high-temperature Ir2LaSi2
functional: PET-OMat-S (machine-learned potential)
atomic volume: 17.8 Å^3/atom
measured: Ir2LaSi2 (I4/mmm): volume 17.18 Å³/atom (diffraction)